Calculated properties

Pt1 Rh2 Ru1 in I4̄m2 was studied in r2SCAN, where its calculated band gap equals 0.00 eV.
Br3 Rb1 Sr1 in Cmcm was studied in DD-RSH-CAM with spin-orbit coupling, where its calculated band gap equals 7.44 eV.
Hf1 Lu1 O4 Rb1 in P2/c was studied in HSE06, where its calculated band gap equals 5.20 eV.
Within HSE06, Ge1 Te1 Th1 in Pnma is found to have a calculated band gap of 0.00 eV.
Mn2Co3Ge in P-3m1 was studied in r2SCAN, where its calculated band gap equals 0.00 eV.
F6 Ni1 Pd1 Rb2 in R3̄m was studied in r2SCAN+U, where its calculated band gap equals 2.18 eV.
C1 Li2 O3 in Cmc2₁ was studied in DD-r2SCANH, where its calculated band gap equals 10.35 eV. In experiments on C1 Li2 O3 (C2/c), the optical gap is 7.5 eV (roughly, between 7.1 and 7.6 eV by the onset's assumed shape, at 295 K, by reflection electron energy loss spectroscopy).
Within DD-r2SCANH, MgF₂·5H₂O in Pbcn is found to have a calculated band gap of 11.11 eV.
CdGeN2 in Pna21 was studied in HSE06, where its calculated band gap equals 2.26 eV.
In1 Rb1 Te2 in I4/mcm was studied in r2SCAN+rVV10, where its calculated band gap equals 1.41 eV.
Within r2SCAN, Mg1 O6 Ra2 Te1 in R3̄m is found to have a calculated band gap of 3.46 eV.
CdAl2GeN4 in I-4 was studied in r2SCANh, where its calculated band gap equals 3.07 eV.
La2Te3 in R-3c was studied in HSE06, where its calculated band gap equals 1.52 eV. As measured, La2Te3 (I-43d) has a band gap of 1.4 eV.
Within HSE06, Ag1 B1 S2 in I4̄2d is found to have a calculated band gap of 3.01 eV.
LuCoC2 in Amm2 was studied in PBE, where its calculated band gap equals 0.00 eV. In experiments on it, the band gap is 0 eV (a metal, no gap).
Within r2SCAN, C1 Mo1 W1 in Pna2₁ is found to have a calculated band gap of 0.00 eV.
Rb2BaOsO6 in R-3 was studied in HSE06, where its calculated band gap equals 2.29 eV.
Bi1 Cs2 F6 Tl1 in P3̄m1 was studied in r2SCAN, where its calculated band gap equals 4.20 eV.
TlSrI3 in Cmcm was studied in HSEsol, where its calculated band gap equals 4.04 eV.
Cu2 K1 Na1 O4 in P2₁/m was studied in HSE06, where its calculated band gap equals 2.70 eV.
Cd2 F15 Ni3 in P1 was studied in r2SCAN+U, where its calculated band gap equals 0.56 eV.
Within HSE06, Ca2CuZn2SbAs2 in P63/mmc is found to have a calculated band gap of 0.00 eV.
TlOCl in Pmmn was studied in DD-RSH-CAM with spin-orbit coupling, where its calculated band gap equals 2.84 eV.
NaLaNiRhO6 in Cm was studied in r2SCAN, where its calculated band gap equals 0.21 eV.
spinel Lu₂CdSe₄ was studied in GW (G0W0 from r2SCAN), where its calculated band gap equals 2.02 eV.
Within HSE06, PbZnB2O5 in C2 is found to have a calculated band gap of 4.82 eV.
Within HSE06, S3 Sb1 Tl3 in R3m is found to have a calculated band gap of 1.02 eV. In the lab, S3 Sb1 Tl3 (R3m) shows a band gap of 1.8 eV.
marcasite-type RuSb2 in Pnnm was studied in HSE06, where its calculated band gap equals 0.49 eV. Experiment gives RuSb2 (Pnnm) a band gap of 0.29 eV (marcasite, single crystal, electrical resistivity).
Within DD-r2SCANH with spin-orbit coupling, Li2GeO3 in Cmc21 is found to have a calculated band gap of 7.75 eV. In experiments on it, the optical gap is 6.0 eV.
Within HSE06, F6 Na1 Ta1 in R3̄ is found to have a calculated band gap of 8.82 eV.
Pt1 Se6 Zr2 in R3̄ (treated as non-magnetic) was studied in r2SCAN, where its calculated band gap equals 0.93 eV.
CaY2S4 in Pnma was studied in HSE06, where its calculated band gap equals 2.46 eV.